DFT results

formula; symmetry; system; theory; result; observed
MgSe₃V₂; P6₃/mcm, #193; gap: HSE06, wavelength: 589, thickness: 500; an independent-particle absorption spectrum (r²SCAN+rVV10, shifted to HSE06's gap); "theoretical height of the onset of absorption above the band gap 0.08 eV; refractive index at 589 nm 2.77; birefringence at 589 nm 0.127"; -
AlCdGaS₄; I4̄, #82; gap: G0W0, wavelength: 589, thickness: 500; an independent-particle absorption spectrum (r²SCAN, shifted to G0W0's gap); "theoretical height of the onset of absorption above the band gap 0.04 eV; refractive index at 589 nm 2.24; birefringence at 589 nm 0.010"; -
HfO₆WZn; Pbcn, #60; gap: HSE06, wavelength: 480, thickness: 500; an independent-particle absorption spectrum (r²SCAN, shifted to HSE06's gap); "theoretical height of the onset of absorption above the band gap 0.09 eV; refractive index at 480 nm 2.22; birefringence at 480 nm 0.118"; -
O₄SiV₂; Fd3̄m, #227; gap: own, wavelength: 589, thickness: 500; r²SCAN+U; "theoretical height of the onset of absorption above the band gap 0.05 eV; theoretical Kane energy of the transition across the least direct gap 0.39 eV; refractive index at 589 nm 2.25; birefringence at 589 nm 0.058"; -
barium titanium sulfide; Cc, #9; gap: own, wavelength: 589, thickness: 500; r²SCAN; "theoretical height of the onset of absorption above the band gap 0.37 eV; theoretical Kane energy of the transition across the least direct gap 0.01 eV; refractive index at 589 nm 3.27; birefringence at 589 nm 0.977"; "BaTiS3 (P63/mmc): refractive index 3.37 (along c, polarised FTIR with ellipsometry); BaTiS3 (P63cm): size of the birefringence 0.8 (at 4000 nm, polarised FTIR reflectance with ellipsometry)"
CaCrSb; P4/nmm, #129; gap: HSE06, wavelength: 589, thickness: 500; an independent-particle absorption spectrum (r²SCAN+rVV10, shifted to HSE06's gap); "theoretical height of the onset of absorption above the band gap 0.06 eV; refractive index at 589 nm 4.12; birefringence at 589 nm 0.888"; -
C26H22O2N6S16; P-1; gap: HSE06, wavelength: 589, thickness: 500; an independent-particle absorption spectrum (r²SCAN, shifted to HSE06's gap); "theoretical height of the onset of absorption above the band gap 1.86 eV; refractive index at 589 nm 2.05; birefringence at 589 nm 0.646"; -
GeLiS₄Sc; Pnma, #62; gap: G0W0, wavelength: 589, thickness: 500; an independent-particle absorption spectrum (r²SCAN, shifted to G0W0's gap); "theoretical height of the onset of absorption above the band gap 0.26 eV; refractive index at 589 nm 2.39; birefringence at 589 nm 0.200"; -